| crystal | space group | case | experimental value | functional | remark | result |
|---|---|---|---|---|---|---|
| AlSr₃LiAs₂Se₂ | P2/m | - | - | r2SCAN+rVV10 | - | elastic shear modulus 35 GPa; Young's modulus 86 GPa |
| ZnLaSi | P6̄m2 | - | - | r2SCAN | - | net spin moment 0.0 μ_B/atom |
| BiSr₄Se₂I | I4/mmm | - | - | HSEsol | - | average volume per atom 34 Å3/atom |
| ScCuS₂ | C2/m | - | ScCuS2 (P3m1): band gap 2.05 eV (powder, diffuse reflection spectroscopy) | DD-r2SCANH with spin-orbit coupling | - | computed Eg 1.9 eV |
| InZn₂SbTe₂ | Imm2 | - | - | r2SCAN+rVV10 | - | hydrogenic donor binding energy 7.2 meV; hydrogenic donor radius 81.0 Å; static dielectric constant for point-charge screening 12.4 |
| Sn₂GeO₆ | Pbcn | - | - | r2SCAN | - | formation enthalpy -1.8 eV/atom |
| MnGe (manganese monogermanide) | P6₃/mmc | (202̄3) surface | - | r2SCAN | - | workfunction 4.5 eV |
| Ni3BeSi2 | P-3m1 | - | - | PBEsol | - | bulk modulus K 208 GPa |
| Tc₂TiSi | Fm3̄m | (211) surface | - | r2SCAN | - | workfunction 4.2 eV |
| AgNi4O8 | I4/m | neutral O vacancy | - | r2SCAN | - | change in net magnetic moment per vacancy 1.92 Bohr magnetons |
| hexagonal vanadium disilicide | - | - | - | r2SCAN | the magnetic order is undecided | net spin moment 0.1 μ_B/atom |
| Ir₄Zr₄As₄H | Pm | non-spin-polarized | - | r2SCAN | - | average volume per atom 16 Å3/atom |
| Mn6Zn2BN | Fm-3m | - | - | r2SCAN | - | maximum local magnetic moment 3.18 Bohr magnetons; magnetization 0.00 T; unsigned degree of spin polarisation at EF 0.00 %; E(lowest non-FM order) − E(FM) -73 meV per magnetic atom |
| Y₃Ge₈ | Immm | (116) surface | - | r2SCAN | - | workfunction 3.9 eV |
| VTa₁₁La₄O₃₆ | P1 | - | - | r2SCAN | - | ρ 8.40 g/cm3; decomposition energy (negative if stable) 19 meV per atom; atomization energy per atom 7.31 eV/atom |
| Ir₃Ba₄O₁₀ | Cmce | - | - | r2SCAN | - | elastic shear modulus 48 GPa; Young's modulus 126 GPa |
| BaB6O10 | P213 | - | - | HSE06 | - | computed direct band gap 7.12 eV |
| ZnCr₂Ti₂Si₇ | C2/c | - | - | r2SCAN | - | formation enthalpy -0.2 eV/atom |
| Au3Ge2P4 | C2/c | - | - | r2SCAN | - | elastic shear modulus 41 GPa; Young's modulus 107 GPa |
| Mg₃Ag₄TeO₈ | R3̄m | - | - | r2SCAN | - | average volume per atom 13 Å3/atom |
| InPbGe₄N₇ | P31c | - | - | r2SCAN | - | average volume per atom 13 Å3/atom |
| Ce₄La₂O₁₁ | C2/m | - | - | r2SCAN | - | elastic shear modulus 66 GPa; Young's modulus 174 GPa |
| MgSi24As28 | C2/m | - | - | a learned potential, on slabs that it relaxed and DFT didn't | - | area-weighted surface energy of the Wulff shape (MLIP-relaxed slabs, no DFT relaxation) 0.43 J m-2; fractional contribution of the dominant facet family to the Wulff surface area, using MLFF-relaxed rather than DFT-relaxed slabs 33 %; Wulff shape flatness (MLIP-relaxed slabs, no DFT relaxation) 1.67; Wulff shape elongation (MLIP-relaxed slabs, no DFT relaxation) 2.5; Wulff particle sphericity Ψ (surface slabs relaxed by a machine-learning force field, not DFT) 0.72 |
| Cu₅NiCa₆As₆ | P6̄2m | (303̄4) surface | - | r2SCAN | on (30−34), next to Ni | CH₄ dissociation barrier relative to the adsorbed molecule at the r2SCAN level 0.60 eV; CH₄ dissociation barrier starting from the gas-phase molecule at the r2SCAN level 0.40 eV; r2SCAN transition-state energy for CH₄ dissociation 0.40 eV |
| Ta₃Cu₂HS₆ | P6₃/mcm | - | - | HSE06 | - | computed direct band gap 0.92 eV |
| Zr2Co3Ga | P63/mmc | (10-12) surface | - | RPBE | - | RPBE molecular adsorption energy of N₂ -0.73 eV |
| Li2PdGa | F-43m | (111) surface, sites: 1 | - | RPA, on RPBE's structures | - | E_ads(H) from the RPA -0.06 eV |
| WC-type VN | P-6m2 | - | VN (NaCl type, Fm-3m): density 6.102 g/cm³ (X-ray density), cohesive energy 6.34 eV per atom | r2SCAN | - | ρ 6.36 g/cm3; decomposition energy (negative if stable) -188 meV per atom; atomization energy per atom 6.09 eV/atom; N(EF) 0.10 per eV per atom |
| Tc₂CrCa₂O₁₂ | C2/c | - | - | r2SCAN | - | computed direct band gap 2.51 eV |
| SeS (selenium monosulfide) | R3̄ | - | - | r2SCAN | - | net spin moment 0.0 μ_B/atom |
| Zr₇NaSi₇Te₇ | Fmmm | - | - | r2SCAN | - | ρ 5.26 g/cm3; decomposition energy (negative if stable) 10 meV per atom; atomization energy per atom 4.97 eV/atom; N(EF) 0.25 per eV per atom |
| ScCeSb₂ | Fd3̄m | - | - | r2SCAN | - | ρ 6.02 g/cm3; decomposition energy (negative if stable) 24 meV per atom; atomization energy per atom 4.52 eV/atom; N(EF) 0.39 per eV per atom |